First-principles data

With rev-vdW-DF2, we obtain for hexagonal B5 Ga1 N3 Sb3 [P-6m2] (remark: doubtful) a c lattice constant of 19.28 Å. Calculations on cubic barium tin oxide [Pm-3m] (on the lattice of BaPbO3) with PBEsol (remark: doubtful) yield a near-Fermi-level density of states (DOS, window half-width ≈ 0.2 eV) of 0.037 states/eV per atom. Calculations on WMoN2 [Pmm2] (-1% uniaxial strain along [100]) with r²SCAN (remark: doubtful: the average over energy may be far from the value at the Fermi level itself, and can even change the other way) yield a near-Fermi-level density of states (DOS, window half-width ≈ 0.2 eV) of 0.504 states/eV per atom. Calculations on orthorhombic Al1 Ga2 N3 [Immm] (-3% uniaxial strain along [100], other dimensions held) with HSE06@PBE yield a calculated E$_{g}$ (direct) of 2.751 eV. Measurements on Al1 Ga2 N3 (alloy, P63mc) find a band gap of 4.09 eV (film, photoluminescence peak). Calculations on Mo4FeCoB4 [P4/m] (+2% biaxial strain in the (110) plane, other dimensions held) with r2SCAN+rVV10 yield a near-Fermi-level density of states (DOS, window half-width ≈ 0.2 eV) of 0.527 states/eV per atom, a DOS spin polarization near E$_{F}$ of -3.14 % and a largest local spin magnetic moment μ$_{spin}$ of 2.425 μ_B. With vdW-DF-C09, we obtain for α-titanium (-2.4% biaxial strain in the (0001) plane) a calculated VBM–CBM gap of 0.00 eV. In the lab, unstrained Ti (P63/mmc) shows a band gap of 0 eV (a metal, no gap). With LDA, we obtain for Ta2Mo2SSe7 [P3m1] a near-Fermi-level density of states (DOS, window half-width ≈ 0.4 eV) of 0.358 states/eV per atom. With PBEsol, we obtain for hexagonal Ca1 Hg1 O1 S1 [P6$_{3}$mc] (+1.6% biaxial strain in the (0001) plane, other dimensions held) (remark: without LO-TO splitting) an ω$_{max}$(Γ) of 496 cm^-1. Calculations on Sn3SSe2 [P-3m1] (at 4.5 GPa) with PBEsol yield a cell volume per atom of 23.6 Å³ per atom. With PBE, we obtain for monoclinic Fe1 Pt1 [C2/m] (remark: doubtful: it includes the strain energy of another functional's geometry) an E$_{form}$ of -0.20 eV/atom. Measurements on Fe1 Pt1 (P4/mmm) find a formation enthalpy of -46 kJ/mol, or -0.2384 eV/atom (high-temperature direct synthesis calorimetry). Calculations on CdSc$_{2}$S$_{4}$ thiospinel with PET-OMat-S (machine-learned potential) yield a cell volume per atom of 22.7 Å³ per atom. Calculations on Zn3CdS2Te2 [P4/mmm] with PBE yield a near-Fermi-level density of states (DOS, window half-width ≈ 0.2 eV) of 0.329 states/eV per atom. Calculations on orthorhombic F4 Ni1 Rb1 [Pmmn] with r²SCAN yield a net magnetic moment μ of 0.00 μ_B/atom. Calculations on orthorhombic titanium orthosilicate [Cmmm] (+0.5% biaxial strain in the (010) plane) with PBE yield a maximum distance from Ti to its first-shell neighbors of 2.019 Å and an out-of-plane strain ε$_{⊥}$ for the (010) orientation of -0.090 %. Calculations on trigonal Cu2 O4 Sn1 Zn1 [P-3m1] (at 4 GPa) with LDA yield a relative volume change of -3.210 %. With LDA (VWN), we obtain for YGaN2 [P3m1] (+1.2% biaxial strain in the (0001) plane) (remark: doubtful: it includes the strain energy of another functional's geometry) an E(ε) − E(0) of 5.272 meV per atom.